Simulation summary

Within r²SCAN, Sc2Au (Pnma) is found to have a formation energy from the elements of -0.71 eV atom⁻¹.
Within r2SCAN+rVV10, barium zincate (P3121, No. 152) is found to have a formation energy from the elements of -2.31 eV atom⁻¹.
Be2TeSe (I-42d, No. 122) was studied in r2SCAN+rVV10, where its formation energy from the elements equals -0.68 eV atom⁻¹.
melilite-type Ca2BeSi2O7 was studied in r²SCAN, where its formation energy from the elements equals -3.24 eV atom⁻¹.
Within r2SCAN+rVV10, Bi3SbS6 (P21/m, No. 11) is found to have a formation energy from the elements of -0.42 eV atom⁻¹.
Within r²SCAN, BaSrAl4O8 (Imm2, No. 44) is found to have a formation energy from the elements of -3.34 eV atom⁻¹.
Within r²SCAN, WMn2B4 (Immm) is found to have a formation energy from the elements of -0.39 eV atom⁻¹.
Cu2CdSnTeSe3 (Cm, No. 8) was studied in r2SCAN+rVV10, where its formation energy from the elements equals -0.38 eV atom⁻¹.
Within GGA-PBEsol, W2C (Pbcn) is found to have a formation energy from the elements of -0.09 eV atom⁻¹. Experimentally, W2C (phase not stated) has a formation enthalpy of -6.3 kcal/mol (298 K, combustion calorimetry).
Within r2SCAN+rVV10, CaAgBi (P63mc, No. 186) is found to have a formation energy from the elements of -0.65 eV atom⁻¹.
L12 Pt3In was studied in r²SCAN, where its formation energy from the elements equals -0.43 eV atom⁻¹.
Sr10O(PO4)6 (P3, No. 143) was studied in r²SCAN, where its formation energy from the elements equals -3.14 eV atom⁻¹.
Within r²SCAN, C14 NbCo2 is found to have a formation energy from the elements of -0.07 eV atom⁻¹. Experiment gives NbCo2 (Fd-3m) a formation enthalpy of -13.7 kcal/mol (298 K).
Within r²SCAN, Ag2BeSiSe4 (I-4) is found to have a formation energy from the elements of -0.48 eV atom⁻¹.
Within r2SCAN+rVV10, Cs4InI5 (P4, No. 75) is found to have a formation energy from the elements of -1.53 eV atom⁻¹.
Within r²SCAN, calcium silicon nitride (Cmce, No. 64) is found to have a formation energy from the elements of -1.38 eV atom⁻¹.
CrB-type NbB (Cmcm) was studied in r²SCAN, where its formation energy from the elements equals -0.86 eV atom⁻¹.
La5Sb3 (P63/mcm, No. 193) was studied in r²SCAN, where its formation energy from the elements equals -1.18 eV atom⁻¹. As measured, it has a formation enthalpy of -853.7 kJ/mol (300 K, direct-reaction isoperibol calorimetry).
InV2O6 (P-1, No. 2) was studied in r²SCAN, where its formation energy from the elements equals -2.36 eV atom⁻¹.
cobalt monohydride (Fm-3m, No. 225) was studied in OFR2, where its formation energy from the elements equals 0.03 eV atom⁻¹.
CuNb2CS2 (P3m1) was studied in r²SCAN, where its formation energy from the elements equals -0.85 eV atom⁻¹.
Within r2SCAN+rVV10, Sr4As2O (I4/mmm, No. 139) is found to have a formation energy from the elements of -1.88 eV atom⁻¹.
Within r²SCAN, γ-Nb4N3 (I4/mmm, No. 139) is found to have a formation energy from the elements of -1.14 eV atom⁻¹.
GeTe3 (Pmm2) was studied in r²SCAN, where its formation energy from the elements equals 0.07 eV atom⁻¹.